Simulation summary

[PBEsol] PbTi2SnO6 (space group Amm2), +2.4% biaxial strain in the (001) plane: theoretical band gap = 1.06 eV
[PBEsol] ordered BaSe0.25S0.5Te0.25 (space group Pmmm, no. 47): longitudinal speed of sound in a polycrystal = 3.811 km/s, transverse speed of sound in a polycrystal = 2.163 km/s, elastic Debye temperature = 218.4 K
[PBEsol] In2Si2O7 (space group C2/m): energy of formation = -2.35 eV per atom
[LC-ωPBE] NaAlMo2O8 (space group P-3m1): volume = 14.0 Å³ per atom [observed: NaAlMo2O8 (C2/c): volume = 14.07 Å³/atom (diffraction)]
[ωB97X] BaLaNO (space group R3m, no. 160), +1.5% biaxial strain in the (10-10) plane: theoretical band gap = 6.72 eV
[HSE06+D3(BJ)] P (space group P2/m, no. 10): density of states within about 0.4 eV of the Fermi level = 0.046 states/eV per atom
[PBEsol] Hf3Al5B (space group R32) (remark: doubtful: the cell and its end members may not have kept one structure): energy of mixing from HfB2 and HfAl2 in the P6/mmm structure = 254.4 meV/atom
[r2SCAN] ZrAuGe2 (space group P4/mmm, no. 123): density = 10.06 g/cm³, mean distance to the nearest neighbour = 2.882 Å, lattice constant a = 4.350 Å, lattice constant c = 3.782 Å, mean distance from the Ge site to its 12 nearest neighbours = 2.947 Å
[WC] BaLaPd2Sb2 (space group P-3m1, no. 164): density of states within about 0.2 eV of the Fermi level = 0.388 states/eV per atom
[r2SCAN] LaAuZn2Si (space group Imm2), on the lattice of LaAuZn2Ge: electron-phonon coupling constant λ = 0.424, electrons' mean free path at 300 K = 7.726 nm
[HSE12s] PbTiO3 (space group R3m, no. 160), on the lattice of PbHfO3: theoretical smallest direct gap = 4.166 eV
[r2SCAN] ordered Mg0.5Zn0.5S0.25Se0.75 (space group P3m1, no. 156), +1% uniaxial strain along [11-20]: lattice constant a = 4.048 Å, lattice constant c = 13.28 Å, density = 3.923 g/cm³, mean distance to the nearest neighbour = 2.458 Å, shortest distance from S to its first shell of neighbours = 2.429 Å, longest distance from S to its first shell of neighbours = 2.457 Å
[HSE06] BaPbHf2O6 (space group Imm2, no. 44): theoretical smallest direct gap = 5.124 eV
[PBEsol] Sr2Cr3As2O2 (space group I-4m2, no. 119), -3% biaxial strain in the (001) plane, other dimensions held: density of states within about 0.2 eV of the Fermi level = 0.570 states/eV per atom, spin polarisation near the Fermi level = 49.61 %, largest spin moment on one atom = 2.571 μB, energy relative to the unstrained cell = 23.99 meV/atom, mean in-plane stress, positive in tension = -8.490 GPa [observed: unstrained Sr2Cr3As2O2 (I4/mmm): ordered moment = 3.1 μB (for Cr, 4 K, neutron powder diffraction)]
[PBEsol] AgInAt4 (space group I-4, no. 82), -0.8% biaxial strain in the (001) plane: lowest optical phonon at the zone centre (negative if imaginary) = 19.66 cm⁻¹
[HISS+SOC] Ca2Ta2O7 (space group Fd-3m, no. 227): theoretical smallest direct gap = 4.490 eV
[PET-OMAD-S (machine-learned potential)] Be2Zn3S2Se3 (space group R3m, no. 160): elastic constant C44 = 31.87 GPa, Poisson's ratio (Hill average) = 0.288, longitudinal speed of sound in a polycrystal = 5.161 km/s, transverse speed of sound in a polycrystal = 2.817 km/s, elastic Debye temperature = 350.7 K
[HISS] PbSc2HfO6 (space group R3, no. 146): volume = 12.9 Å³ per atom
[SevenNet-0 (machine-learned potential)] CuCd2InS4 (space group I-42m, no. 121): energy of formation = -0.56 eV per atom
[PBEsol] Sr2Cu2CdO2S2 (space group I4/mmm, no. 139): theoretical band gap = 0.00 eV
[HSE06] WC-type ZrS, -1% biaxial strain in the (10-10) plane (remark: without LO-TO splitting): top optical phonon = 344 cm⁻¹
[r2SCAN] RbHS (space group Cmcm, no. 63), +1% biaxial strain in the (001) plane: longest distance from S to its first shell of neighbours = 1.347 Å, strain normal to the (001) plane = -0.686 %
[HSE12s] NiCuSn4 (space group P4/mmm, no. 123), +3.6% shear strain between [110] and [001]: theoretical band gap = 0.00 eV
[PET-OMat-S (machine-learned potential)] ordered Mg0.75Zn0.25S0.5Te0.5 (space group R3m, no. 160): lowest optical phonon at the zone centre (negative if imaginary) = 27.44 cm⁻¹